Simulation summary

Pt4S4Se3Te (P3m1) / PBE / density of states within about 0.4 eV of the Fermi level 0.544 states/eV per atom
PdNi3 (C2/m, no. 12), +2.4% uniaxial strain along [001] / PBE / magnetic moment 0.59 μB per atom; vs experiment: unstrained Ni0.75Pd0.25 (alloy, Fm-3m): saturation moment per atom 0.59 μB
Li2BiSbO6 (R3, no. 146) / PBEsol / calculated smallest direct gap 1.881 eV
WSSe (P-3m1), -2% biaxial strain in the (0001) plane / GFN1-xTB (tight binding) / hole mass (harmonic mean over directions) 0.854 m_e / energy relative to the unstrained cell 10.17 meV/atom / mean in-plane stress, positive in tension -4.743 GPa
HfWO4 (Pc, no. 7), +3% uniaxial strain along [001] / PBE / volume 11.1 Å³ per atom
V2CrB2 (P4/mbm, no. 127) / PBE / magnetic moment 0.00 μB per atom
Cd2HgTe3 (I-4m2, no. 119) / PBE / lowest optical phonon at the zone centre (negative if imaginary) 29.83 cm⁻¹
YScGaN3 (Imm2, no. 44), -1.5% biaxial strain in the (001) plane / PBEsol / electron effective mass 0.34 electron masses
zinc-blende BN, +2.4% uniaxial strain along [110] / r2SCAN / volume 6.0 Å³ per atom; vs experiment: unstrained BN (F-43m): volume 5.91 Å³/atom (diffraction)
TiO2 (Pnma, no. 62), +1.5% shear strain between [100] and [010] / r2SCAN / electron effective mass 2.28 electron masses; vs experiment: unstrained TiO2 (anatase, I41/amd): electron mass 1 m_e (approximate)
La3Si2N3O4 (Immm, no. 71) / vdW-DF-cx / electron effective mass 0.48 electron masses
TiNb2TaC4 (P2/m, no. 10) / MACE-MPA-0 (machine-learned potential) / formation energy -0.68 eV per atom